r2SCAN+D3(BJ) gives Bi4Te2S (R-3m) (at the lattice parameters of Sb4Te2S) a Hill-averaged shear modulus GH of 24.20 GPa, an E_Hill of 62.61 GPa, a C11 of 100.4 GPa, a C12 of 34.59 GPa, a C13 of 38.65 GPa and a C33 of 52.72 GPa.

DFT (LDA) predicts that Ge4H8N2S2 (C2/c) has a theoretical energy gap of 2.17 eV.

DFT (LDA) gives Sn2CuO3 (P4mm) (uniaxially strained by -0.75% along [110]) a density of electronic states g(E) within roughly 0.4 eV on either side of the Fermi level of 0.316 states/eV per atom.

hybrid DFT (HSE06) predicts that Pd4Au3 (I4/mmm) has a formation energy of -0.06 eV per atom.

B1WC predicts that Cd2Zn2Se3Te (C2) (+0.5% biaxial strain in the (001) plane) has a theoretical energy gap of 1.54 eV.

DFT (r2SCAN) gives Pb2SnTi3O9 (Cmmm) a cell length a of 5.563 Å, a unit cell dimension b of 16.69 Å, a cell parameter along the c axis of 3.933 Å, a mass density of 7.466 g/cm3 and a mean nearest-neighbor separation of 2.127 Å.

As measured, Ta2O5 (Pmmm) has a volume of 12.73 Å³/atom (diffraction). MACE-MPA-0+D3(BJ) (machine-learned potential) gives B-Ta2O5 (C2/c) a mean atomic volume of 12.1 Å³/atom.

MACE-MPA-0 (machine-learned potential) gives SnHf4BN4 (I4/m) a C44 of 85.03 GPa, a ν_VRH of 0.278, a speed of sound (longitudinal, polycrystalline) of 4.818 km s⁻¹, a transverse wave speed cT in a polycrystalline solid of 2.670 km s⁻¹ and an elastic Debye temperature θD of 381.4 K.

hybrid DFT (HSE06) gives La3MgN (Pmmm) a density of electronic states g(E) within roughly 0.2 eV on either side of the Fermi level of 0.800 states/eV per atom.

MACE-MPA-0 (machine-learned potential) predicts that GaMnCu2 (Fm-3m) has a Hill-averaged shear modulus GH of 33.84 GPa, an E_Hill of 92.30 GPa, a C11 of 123.8 GPa, a C12 of 107.7 GPa, a C44 of 78.42 GPa and a ν_VRH of 0.364.

DFT (r2SCAN) gives BaSrIn4O8 (Pm) (at 8 GPa) a mh* (harmonic average over directions) of 1.412 mₑ.

WC gives Ti4MoAl3 (P4/mmm) a density of electronic states g(E) within roughly 0.2 eV on either side of the Fermi level of 0.789 states/eV per atom.

hybrid DFT (HSE06) predicts that ordered K2MgSn0.5Si0.5 (Amm2) has a formation energy of -0.07 eV per atom.

DFT (r2SCAN) gives ordered In0.2Sc0.8N (I4/m) a mean atomic volume of 11.7 Å³/atom.

DFT (LDA) predicts that KHF2 (C2/m) (at the lattice parameters of TlHF2) has a theoretical energy gap of 6.32 eV.

DFT-PBEsol gives BaAuAg (C2/m) (remark: doubtful) a mass density of 8.909 g/cm3.

DFT (r2SCAN) predicts that AuCs2H5 (I4mm) ((001) biaxial strain, ε = -1%) has a mean atomic volume of 22.9 Å³/atom.

DFT (r2SCAN) gives GeSiO4 (Fdd2) (-1.5% uniaxial strain along [001]) an electron effective mass of 0.50 mₑ.

DFT (r2SCAN) gives PdV5 (P4/mmm) a cell length a of 3.002 Å, a cell parameter along the c axis of 9.026 Å, a mass density of 7.374 g/cm3, a mean nearest-neighbor separation of 2.563 Å, a shortest V nearest-neighbour distance of 2.523 Å and a distance from V to its farthest first-shell neighbor of 3.002 Å.

hybrid DFT (HSE06) gives ordered Zr0.5Ti0.5SeTe (P-3m1) (remark: doubtful: it includes the strain energy of another functional's geometry) a formation energy of -1.12 eV per atom.

EAM (force field) gives Al12Pt3Co (P4/mmm) a Hill-averaged shear modulus GH of 48.51 GPa, an E_Hill of 129.9 GPa, a C11 of 182.9 GPa, a C12 of 112.0 GPa, a C13 of 110.4 GPa and a C33 of 178.1 GPa.

MACE-MPA-0 (machine-learned potential) gives ordered Ba0.5Sr0.5Co2C2 (I422) a mean atomic volume of 16.8 Å³/atom.

AM05 predicts that Al2RhNi (Fm-3m) has a mean atomic volume of 12.6 Å³/atom.

DFT (r2SCAN) predicts that CrMnP2 (P6_3/mmc) (remark: doubtful) has a mean atomic volume of 12.6 Å³/atom.